Simulation summary

InScYN3 [I4mm, no. 107] was studied in DFT (PBE), where its atomic volume equals 13.2 Å3/atom.

Within r2SCAN+rVV10, a sheet of BiSbSeTe2 is found to have an electron affinity of 4.40 eV.

Within DFT (PBE), the (10-11) surface of TiO2 [P6222] (3.9 Å film) (remark: doubtful: it includes the strain energy of another functional's geometry) is found to have a surface energy per unit area of 0.51 J m-2. In experiments on TiO2 (rutile, P42/mnm), the mean surface energy is 2.2 J/m² (calorimetry).

baddeleyite-type NbNO [P21/c, no. 14] was studied in DFT (PBEsol), where its crystallographic density Dx equals 6.455 g/cm³, its average nearest-neighbor distance ⟨dNN⟩ equals 2.004 angstrom, its length of lattice vector a equals 4.952 angstrom, its unit-cell parameter b equals 5.017 angstrom, its c equals 5.168 angstrom and its β (conventional cell) equals 99.95 °. When it is measured, a = 4.97, b = 5.033, c = 5.193 Å (298 K, X-ray diffraction, on the paper's own axes).

A (11-20)-oriented surface of Al2GaIn2P5 [R3m, no. 160] (4.0 Å thick film) was studied in DFT (PBEsol), where its calculated electronic band gap equals 1.93 eV.

Within PBE+D3, a (11-20)-oriented surface of LiNbO3-type ZnGeO3 (10.2 Å thick film) (remark: doubtful: it includes the strain energy of another functional's geometry) is found to have a surface energy per unit area of 1.42 J m-2.

Within r2SCAN meta-GGA, rock-salt TaC is found to have a bulk modulus K of 341 GPa. When TaC (Fm-3m) is measured, the bulk modulus is 330 GPa.

Within DFT (PBEsol), a (100)-oriented surface of MgCuS2 [C2/m, no. 12] (13.3 Å thick film) is found to have an average DOS within approximately ±0.2 eV of the Fermi level of 0.441 states/eV per atom.

ZrTiSe3Te [Pm] was studied in optB86b-vdW, where its calculated electronic band gap equals 0.00 eV.

Within DFT (PBE), the (11-20) surface of InGaSb2 [P3m1] (6.8 Å film) is found to have a calculated lowest direct bandgap of 0.963 eV. Experimentally, bulk Ga0.5In0.5Sb (alloy, F-43m) has a band gap of 0.34 eV.

Within HSE06 hybrid DFT, argutite (GeO2) is found to have a calculated electronic band gap of 3.03 eV. When GeO2 (P42/mnm) is measured, the optical gap is 5.35 eV (rutile, direct-allowed transition).

A slab cut parallel to the (11-20) plane of Sr2NF (~8 Å thick ({110} of the parent cubic lattice), outermost F replaced by Br) was studied in HSE06 hybrid DFT, where its electron affinity equals 1.73 eV.

N-site C (C_N) (site 3 of 4) in GeSi2N4 [P21/m, no. 11] (1 out of 16) was studied in HSE06 hybrid DFT, where its calculated largest gap near EF equals 2.645 eV, its calculated E_gap (HOMO-LUMO) equals 2.133 eV, its total spin magnetic moment of the cell equals 1 Bohr magnetons and its highest spin moment of any atom equals 0.397 Bohr magnetons.

A freestanding sheet of GaTeCl [Pnnm, no. 58] (1 ML) was studied in HSE06@PBE, where its calculated electronic band gap equals 3.05 eV.

Within vdW-DF-cx, Ga-site Si (Si_Ga) in GaAuLi2 [F-43m, no. 216] (1 out of 8) is found to have an average DOS within approximately ±0.4 eV of the Fermi level of 0.296 states/eV per atom.

Within revPBE, Co2Cu2In3Al3 [Pm] is found to have a calculated electronic band gap of 0.00 eV.

Within HSE06@PBE, a freestanding sheet of InSbSe3 [R3m, no. 160] (2-layer slab) (remark: doubtful) is found to have an electron affinity of 5.10 eV.

A neutral Ba-site vacancy (V_Ba) in rhombohedral TiBaO3 (35 atoms per supercell) was studied in DFT (PBEsol) (remark: doubtful), where its total spin magnetic moment of the cell equals 1.998 Bohr magnetons.

Hf2SiGeO8 [Immm, no. 71] was studied in SevenNet-l3i5 (machine-learned potential), where its bulk modulus K equals 225 GPa.

A neutral Cu-on-P antisite in SrCuP [P63/mmc] (24-atom cell, from the pure elements) was studied in MACE-MPA-0 (machine-learned potential), where its formation energy equals 2.84 eV.

A (100)-oriented surface of Ta4ZrC5 [C2/m, no. 12] (13.7 Å thick film) was studied in DFT (PBEsol), where its average DOS within approximately ±0.2 eV of the Fermi level equals 0.334 states/eV per atom.

Se-site P (P_Se) in Sn2SeO3 [R-3m, no. 166] (1 out of 4) was studied in LAK, where its calculated largest gap near EF equals 0.951 eV and its calculated E_gap (HOMO-LUMO) equals 0.790 eV.

Zr4CN3 [P2/m, no. 10] was studied in r2SCAN meta-GGA, where its atomic volume equals 12.3 Å3/atom.

Ge3HfSi2N8 [C2, no. 5] was studied in PET-MAD-S 1.6+D3(BJ) (machine-learned potential), where its atomic volume equals 11.0 Å3/atom.

Within DFT (PBEsol), In3NAsSb [Cm, no. 8] is found to have a ΔHf of 0.09 eV per atom.

A (11-20)-oriented surface of TiClF [P63/mmc, no. 194] (4.0 Å thick film) was studied in r2SCAN meta-GGA (remark: doubtful: it includes the strain energy of another functional's geometry), where its surface energy per unit area equals -0.03 J m-2.

Within r2SCAN meta-GGA, a (11-20)-oriented surface of AlCu2Ag2 [R3m, no. 160] (5.6 Å thick film) is found to have a calculated electronic band gap of 0.00 eV.

The (11-20) surface of CrPtTe2 [P-3m1] (8.3 Å film) was studied in DFT (PBEsol), where its surface energy per unit area equals 0.55 J m-2.

Within HSEsol, a (11-20)-oriented surface of Al2CO [P-6m2, no. 187] (3.5 Å thick film) is found to have a calculated electronic band gap of 3.10 eV.

A neutral Ga antisite on the Zr site (Ga_Zr) in GaZr2 [I4/mcm, no. 140] (Zr-rich case, periodic cell with 24 atoms) was studied in PET-OMat-S (machine-learned potential), where its formation energy equals 1.89 eV.

Within PET-OMat-S (machine-learned potential), a neutral Ga-site vacancy (V_Ga) in 2H-GaS (+1% biaxial (0001) strain, 32-atom supercell, Ga-rich conditions) (remark: doubtful: it includes the strain energy of another functional's geometry) is found to have a formation energy of 2.98 eV.

Hf2CN [P4/mmm, no. 123] was studied in DFT (PBE), where its length of lattice vector a equals 3.252 angstrom and its c equals 4.593 angstrom.